Computed values

According to DFT (PBEsol), TiTaW₂Mo₄ [P4/mmm] (remark: without LO-TO splitting) has a highest zone-center phonon frequency of 297 cm-1.
At the PET-OMat-S (machine-learned potential) level, NiCuAl₄ [Cmmm] (remark: without LO-TO splitting) shows a highest zone-center phonon frequency of 366 cm-1.
According to DFT (PBE), WC-type WN (at 16 GPa) (remark: without LO-TO splitting) has a highest zone-center phonon frequency of 508 cm-1.
At the DFT-LDA level, TaPF [P3m1] (remark: without LO-TO splitting) shows a highest zone-center phonon frequency of 407 cm-1.
According to PET-OMat-S (machine-learned potential), Ta₂VC₃ [I4/mmm] (remark: without LO-TO splitting) has a highest zone-center phonon frequency of 748 cm-1.
At the PET-MAD-S 1.6 (machine-learned potential) level, Al4C2Sn [R3m] (remark: without LO-TO splitting) shows a highest zone-center phonon frequency of 820 cm-1.
At the PBE+D3 level, cuprite (Cu₂O) (+3% uniaxial strain along [111], other dimensions held) (remark: without LO-TO splitting) shows a highest zone-center phonon frequency of 599 cm-1. When unstrained Cu2O (Pn-3m) is measured, the highest zone-centre phonon is 79 meV (Γ4- (Γ15-) mode).
At the PET-MAD-S 1.6 (machine-learned potential) level, Ta₅NbN₆ [Cm] (remark: without LO-TO splitting) shows a highest zone-center phonon frequency of 703 cm-1.
According to DFT (PBE), AgIn [P-6m2] (+2.25% uniaxial strain along [11-20], other dimensions held) (remark: without LO-TO splitting) has a highest zone-center phonon frequency of 134 cm-1.
According to DFT-LDA, GeSi₃ [P3m1] (+1% biaxial strain in the (10-10) plane) (remark: without LO-TO splitting) has a highest zone-center phonon frequency of 495 cm-1. When Si0.75Ge0.25 (diamond-type random alloy, Fd-3m) is measured, the highest zone-centre phonon is 502 cm⁻¹ (film, 300 K, Raman scattering).
At the PET-MAD-S 1.6 (machine-learned potential) level, InGaPSb [P3m1] (-1% biaxial strain in the (0001) plane) (remark: without LO-TO splitting) shows a highest zone-center phonon frequency of 308 cm-1.
According to DFT (PBEsol), InGaCdO₄ [R3m] (on the lattice of InGaZnO4) (remark: without LO-TO splitting) has a highest zone-center phonon frequency of 708 cm-1.
At the r2SCAN meta-GGA level, MoSi₃C₄ [P3m1] (remark: without LO-TO splitting) shows a highest zone-center phonon frequency of 844 cm-1.
According to DFT (PBEsol), KBr [P6₃/mmc] (remark: without LO-TO splitting) has a highest zone-center phonon frequency of 129 cm-1. When KBr (Fm-3m) is measured, the highest zone-centre phonon is 115 cm⁻¹ (film, far-infrared transmission).
According to GFN1-xTB (tight binding), hcp Ru [P63/mmc] (at 4 GPa) (remark: without LO-TO splitting) has a highest zone-center phonon frequency of 217 cm-1.
According to PET-OMat-S (machine-learned potential), CoCuSnBi [P3m1] (remark: without LO-TO splitting) has a highest zone-center phonon frequency of 211 cm-1.